Q: What does PET-OMAD-S (machine-learned potential) give for Ca$_2$LaAuSe$_4$ [Cmmm]?
A: The cell volume per atom is 25.4 Å3/atom.

Task: estimate the EAM (force field) result for TaWMo$_2$Co$_{12}$ [P$\bar{6}$m2].
Answer: cell volume per atom 12.2 Å3/atom

Task: estimate the DFT-r2SCAN result for Ru2B3 [P63/mmc] (+2% biaxial strain in the (11-20) plane).
Answer: cell volume per atom 9.6 Å3/atom
In experiments on unstrained Ru2B3 (P63/mmc), the volume is 9.36 Å³/atom (diffraction).

Q: What does DFT-PBEsol give for Lu5Se4O [I4/mmm]?
A: The cell volume per atom is 20.0 Å3/atom.

Q: What does DFT-PBEsol give for Mg2Cd3Te5 [I-4m2]?
A: The cell volume per atom is 33.8 Å3/atom.

Q: What does PET-MAD-S 1.6 (machine-learned potential) give for CdHg$_5$S$_2$Se$_4$ [P1]?
A: The cell volume per atom is 28.4 Å3/atom.

Q: What does BEEF-vdW give for 1T-tantalum(IV) telluride [P$\bar{3}$m1]?
A: The cell volume per atom is 28.7 Å3/atom.
Experimentally, TaTe2 (C2/m) has a volume of 26.32 Å³/atom (diffraction).

Q: What does M06-SX give for Cd3Hg3SSe5 [P3m1]?
A: The cell volume per atom is 28.5 Å3/atom.

Task: estimate the DFT-r2SCAN result for ZnAc$_2$O$_4$ [I4/mmm] ((001) plane strained biaxially by +0.5%).
Answer: cell volume per atom 15.0 Å3/atom

Q: What does DFT-PBEsol give for Zr$_4$Ru$_2$NiGa [R$\bar{3}$m]?
A: The cell volume per atom is 17.1 Å3/atom.

Q: What does MACE-MPA-0 (machine-learned potential) give for Al4IrNiLu2 [Amm2, #38]?
A: The cell volume per atom is 17.6 Å3/atom.

Q: What does DFT-r2SCAN give for Ti$_2$Ni$_2$In [P4/mbm]?
A: The cell volume per atom is 14.8 Å3/atom.

Q: What does DFT-HSE06 give for SrPb$_5$Te$_6$ [C2/m] ((001) plane strained biaxially by -1.5%)?
A: The cell volume per atom is 34.7 Å3/atom.

Task: estimate the SCAN+rVV10 result for RhLi$_7$ [Fm$\bar{3}$m].
Answer: cell volume per atom 15.1 Å3/atom

Task: estimate the DFT-r2SCAN result for HfZr2Pt4Bi4 [C2].
Answer: cell volume per atom 24.6 Å3/atom

Q: What does DFT-PBEsol give for LuScCu$_2$O$_2$Se$_2$ [P4mm]?
A: The cell volume per atom is 14.9 Å3/atom.